Computed values

- ZrTiO4 (Pnnm): r2SCAN+rVV10 net magnetic moment 0.00 μB per atom
- BaTeO4 (I4_1/a): r2SCAN net magnetic moment 0.00 μB per atom
- LiCrVTe3 (R3c): r2SCAN+rVV10 density 6.04 g/cm³, cohesive energy 3.65 eV/atom, states at Fermi level 0.147 per eV per atom
- Li2RaZrS4 (I-42m): r2SCAN calculated least direct gap 3.34 eV
- InCrO3 (R-3): r2SCAN+U (remark: the magnetic order is undecided) largest atomic moment 2.47 μB, magnetisation 0.62 T, lead of parallel spins over the best other order 0.0 meV per magnetic atom [measured: InCrO3 (Pnma): ordered moment = 2.5 μB (for Cr, at 1.5 K, by neutron diffraction, on a polycrystal)]
- Ag2RuNbO6 (R-3): r2SCAN volume 13.1 Å³ per atom
- K2CS3·2H2O (P1): HSE06 calculated band gap 2.80 eV
- CsCu3S2 (P-3m1): PBE net magnetic moment 0.00 μB per atom